Computed values

Crystal, Symmetry, System, Method, Result, measured
AcTe₂Se, Cmcm, non-spin-polarized, r2SCAN+rVV10, volume 31.6 Å³/atom, -
K2TeSe2, Immm, -, "r2SCAN, of the electrons alone, at long wavelengths", birefringence 1.567; refractive index 2.713, -
In₂MoS₂, R3m, -, r2SCAN+rVV10, share of sunlight that a flat surface absorbs 35 %; plasmonic quality −ε1/ε2 at 633 nm 0.57; reflectance at 633 nm 66 %; transmittance of daylight through a film 10 nm thick 41 %; contrast of the reflectance between polarisations at 633 nm 6 points; ratio of the second-greatest to the greatest of the three principal plasma energies 1, -
CsCu₂Cl₃, Cmcm, -, r2SCAN meta-GGA, volume 26.4 Å³/atom, volume 26.32 Å³/atom (diffraction)
In₂SbP, R3m, -, rev-vdW-DF2, magnetic moment 0.00 μB/atom, -
TiTa₂S₆, P3̄1m, -, r2SCAN meta-GGA, "spin polarisation of the current, negative for the minority spin 0.0 %; lowest plasma frequency of any direction 1.68 eV; highest plasma frequency of any direction 4.79 eV; resistivity times mean free path 16.6 10⁻¹⁶ Ω m²; resistivity times mean free path, along the best axis 11.8 10⁻¹⁶ Ω m²; resistivity times mean free path, along the worst axis 91.9 10⁻¹⁶ Ω m²", -
KZnP, P6₃/mmc, -, r2SCAN+rVV10, calculated Kane energy of the transition across the least direct gap 4.64 eV, -
Zr2Te3I, P3m1, -, rev-vdW-DF2, volume 30.3 Å³/atom, -
CuBeAlTe3, I-42d, -, r2SCAN meta-GGA, density 5.17 g/cm³; energy above competing phases 17 meV/atom; cohesive energy 3.44 eV/atom, -
CaCuP, P6₃/mmc, -, r2SCAN meta-GGA, electronic permittivity by r2SCAN 11.47, -
CuAlI4, I-4, -, r2SCAN+rVV10, calculated least direct gap 2.99 eV, -
cubic BaSnO3, Pm-3m, -, r2SCAN meta-GGA, formation energy -2.46 eV/atom, -